According to PET-OMAD-S (machine-learned potential), ordered Sn0.5Ge2Si0.5N4 in C2/m (remark: without LO-TO splitting) has a maximum zone-center phonon frequency (no LO-TO splitting) of 820 1/cm.

At the PBEsol level, Sc3InN4 in R-3m (-3% uniaxial strain along [0001]) shows an average transverse strain of 0.645 %.

At the WC level, WNbC in P4/nmm shows an electronic DOS in a window of about ±0.2 eV centered on the Fermi energy of 0.474 states/eV per atom.

At the vdW-DF-cx level, Nb2O5 in I4/mmm shows a formation enthalpy of -2.61 eV per atom. As measured, Nb2O5 (α, P2/m) has a formation enthalpy of -1902 kJ/mol (298 K).

At the LDA level, ordered Ga0.5Al0.5As0.5Sb0.5 in Pmm2 shows a V/N of 25.1 Å3/atom.

At the PBEsol level, Ti2Pb3C3Sn2 in P3m1 shows a mass per unit volume of 8.073 g/cm³, a mean NN distance of 2.324 Å, a unit-cell parameter a of 3.488 Å, a c lattice constant of 19.35 Å and a mean first-shell distance at the Pb site of 2.240 Å.

At the SevenNet-l3i5 (machine-learned potential) level, NbTaS5 in I4mm (remark: doubtful: it relaxed to a cell whose proportions differ from the given one's by over 8%) shows a V/N of 35.2 Å3/atom.

At the LDA level, Mg2AsCl in R3m (under biaxial strain of +3% in the (0001) plane) shows a V/N of 24.8 Å3/atom.

According to SevenNet-l3i5 (machine-learned potential), SnHfSr2O6 in I4/m (-1% [110] uniaxial strain) has a V/N of 13.8 Å3/atom.

According to PET-OMat-S (machine-learned potential), MgFeO2 in R-3m (+0.8% biaxial strain in the (0001) plane) has an E(ε) − E(0) of 1.143 meV per atom and an average in-plane normal stress (+ tensile, − compressive) of 2.256 GPa.

At the SevenNet-0 (machine-learned potential) level, cesium silicofluoride (Cs2SiF6) in Fm-3m (at p = 5 GPa) shows a V/N of 17.0 Å3/atom.

At the LDA level, PbSn2Si in P3m1 (at the lattice parameters of Sn2GeSi) shows an electronic DOS in a window of about ±0.2 eV centered on the Fermi energy of 0.191 states/eV per atom and an average Fermi velocity of 4.218 10⁵ m/s.

According to PBE+D3(BJ), GaAlP2 in P3m1 (at 2 GPa) (remark: without LO-TO splitting) has a maximum zone-center phonon frequency (no LO-TO splitting) of 458 1/cm.

At the PET-OMAD-S (machine-learned potential) level, ZnHgMgTe3 in Imm2 shows a VRH shear modulus G of 13.79 GPa and an E_Hill of 37.17 GPa.

At the revTPSS level, PbRbI2Br in Pmmm shows an electron band mass of 0.52 mₑ.

According to revPBE, ordered Zr0.25Ti0.75Si0.5Ge0.5 in Pm has an electronic DOS in a window of about ±0.2 eV centered on the Fermi energy of 0.418 states/eV per atom.

According to LDA, brizziite (sodium metaantimonate) has a mean clamped-ion dielectric constant of 3.382, an isotropically averaged refractive index n(λ → ∞) of 1.839 and a birefringence n∥ − n⊥ relative to the optic axis of -0.234. Measurements on NaSbO3 (R-3) find a refractive index of 1.75 (powder, commercial grade, about 95% pure) and a size of the birefringence of 0.21 (at 589 nm, optically negative, rotary compensator).

According to PBEsol, ordered Mg0.5Zn0.5O in P4/mmm (remark: without LO-TO splitting) has a maximum zone-center phonon frequency (no LO-TO splitting) of 497 1/cm.

At the PBEsol level, ordered Sn0.5Ge0.25Si0.25O2 in Pm shows a wavenumber of the lowest-lying optical phonon at the Brillouin zone centre (negative if imaginary) of 121.1 1/cm.

According to PBE, MgZnIn4O8 in F-43m has a Poisson's ratio (Hill) of 0.308, an aggregate compressional wave velocity VP of 5.891 km s⁻¹, a polycrystalline shear wave velocity of 3.100 km s⁻¹ and a θD^el of 436.1 K.

According to WC, ordered Hf0.25Zr0.75S2 in P-4m2 has a hole effective mass mh* harmonically averaged over directions of 0.370 mₑ.

At the r2SCAN level, ordered Nb0.75Ta0.25O2 in C222 (at p = 16 GPa) shows a d_max from O to its first coordination shell of 2.169 Å and a (V − V0)/V0 of -7.761 %.

At the r2SCAN level, HfNbO4 in P-4m2 (+2% uniaxial strain along [001]) shows a calculated bandgap of 0.00 eV.

According to PBE, InGaAl2N4 in P3m1 has a wavenumber of the lowest-lying optical phonon at the Brillouin zone centre (negative if imaginary) of 83.20 1/cm.

According to PBEsol, a sheet of GeSc2Te4 has a formation enthalpy of -0.84 eV per atom.

At the r2SCAN level, TiGeSi2O8 in P3m1 shows a unit-cell parameter a of 5.418 Å, a c lattice constant of 9.208 Å, a mass per unit volume of 2.161 g/cm³, a mean NN distance of 1.661 Å, a shortest center-to-vertex distance in the Si coordination polyhedron of 1.612 Å and a d_max from Si to its first coordination shell of 1.640 Å.

At the PET-OMat-S (machine-learned potential) level, Ni2BaAs2 in C2/m shows a V/N of 20.4 Å3/atom.

At the PBEsol level, PdPtNb2Si2 in Pmn21 (under biaxial strain of +1% in the (001) plane) shows an electronic DOS in a window of about ±0.4 eV centered on the Fermi energy of 0.567 states/eV per atom, an E(ε) − E(0) of 3.148 meV per atom and an average in-plane normal stress (+ tensile, − compressive) of 3.511 GPa.

According to r2SCAN+rVV10, ordered MoS1.5Te0.5 in P3m1 (remark: doubtful: it includes the strain energy of another functional's geometry) has a formation enthalpy of -0.80 eV per atom.

At the Stillinger-Weber (force field) level, ordered Cd0.5Hg0.5S0.5Se0.5 in P3m1 shows a wavenumber of the lowest-lying optical phonon at the Brillouin zone centre (negative if imaginary) of 64.78 1/cm.

According to LDA, GaB2PAs2 in P3m1 has an electron band mass of 0.32 mₑ.

According to LAK, WVN2 in Pmm2 has a V/N of 9.6 Å3/atom.